Calculated properties

| Formula | Symmetry | System | Functional | Result | measured |
|---|---|---|---|---|---|
| ordered Mg0.5Zn0.5O | Pmn21 | +3% uniaxial strain along [001], other dimensions held | PBE | E_strain 5.889 meV per atom; uniaxial stress (tension positive) 5.372 GPa | - |
| 4H-Ge | - | - | LDA | elastic tensor component C44 46.20 GPa; isotropic Poisson ratio (VRH) 0.205; HV (empirical estimate) 8.125 GPa; longitudinal wave velocity of the polycrystalline aggregate 5.119 km s⁻¹; vt (polycrystal) 3.119 km s⁻¹; elastic Debye temperature θD 367.1 K | Ge (Fd-3m): Poisson's ratio 0.207 (isotropic average of measured elastic constants), microindentation hardness 7.644 GPa, longitudinal speed of sound 5.41 km/s, transverse speed of sound 3.26 km/s; Ge (diamond, Fd-3m): Debye temperature 370 K (0 K) |
| Hf2ZnMgO6 | R3 | -1.6% biaxial strain in the (0001) plane | HSE06@PBE | calculated Eg 6.59 eV | - |
| CuAu-I Al0.5Ga0.5As | - | - | LDA | average volume per atom 22.3 Å^3/atom | - |